Ba2 Ca1 Se3 (No. 164) / LMBJ / average electron effective mass 0.49 m_0
cesium nitrate (No. 59), under biaxial strain of +2% in the (100) plane / r²SCAN / static k value 5.9; vs lab value: unstrained CsNO3 (P31): static permittivity = 8.3 (along c, 298 K, at 0.5 MHz)
Ta2Mn (I4/mcm) / GGA-PBEsol / second-order elastic constant C13 196.5 GPa / second-order elastic constant C33 244.4 GPa / second-order elastic constant C44 41.36 GPa / largest normal-mode wavenumber at the simulation cell's Brillouin-zone center 247.0 1/cm / highest spin magnetic moment among all atomic sites 0.219 μB / isotropic Poisson ratio (VRH) 0.406
Br6 Rb1 V1 (No. 12) / r²SCAN / formation enthalpy -1.19 eV per atom
B1 Ca3 O3 Sb1 (No. 194) / TASK / calculated bandgap energy 3.46 eV
Cd3 Se7 Zn4 (No. 146) / PET-OMat-S (machine-learned potential) / second-order elastic constant C44 18.67 GPa / isotropic Poisson ratio (VRH) 0.313 / polycrystalline longitudinal sound velocity 3.874 km s⁻¹ / isotropic aggregate VS 2.021 km s⁻¹ / θD from elastic constants 226.8 K
Pt2 Ta1 (No. 71) / r²SCAN-L / density of states within about 0.2 eV of the Fermi energy 0.556 states/eV per atom / mean carrier speed at the Fermi energy 5.742 10⁵ m/s
fluorite cadmium fluoride (No. 225), -2.25% [111] uniaxial strain, lateral dimensions fixed / HSE / calculated minimum direct energy gap 5.737 eV; vs lab value: unstrained CdF2 (Fm-3m): smallest direct gap = 8.7 eV
Br2 H4 Mg1 O2 (No. 12), lattice fixed to that of MgH4O2I2 / DD-r²SCANH / calculated minimum direct energy gap 7.578 eV
Hf1 O6 Pb2 Zr1 (No. 160) / GGA-PBEsol / B0 135 GPa
Br4 I2 In1 Na1 Sr2 (No. 1) / GGA-PBEsol / polycrystalline longitudinal sound velocity 2.475 km s⁻¹ / isotropic aggregate VS 1.106 km s⁻¹ / θD from elastic constants 110.5 K
Au2 Ga1 Y2 (No. 65) / HSE / formation enthalpy -0.80 eV per atom
Ca1 Na1 Sb1 (No. 216) / r²SCAN / atomic volume 33.3 Å³/atom
C4 N4 Pt1 Zn1 (No. 132) / PET-MAD-S 1.6 (machine-learned potential) / atomic volume 19.4 Å³/atom
Cu2 In1 O4 Sc1 (No. 12) / PET-OMAD-S (machine-learned potential) / atomic volume 13.1 Å³/atom
Nb2ZnCl6 (C2/m) / r²SCAN+D3(BJ) / calculated bandgap energy 0.00 eV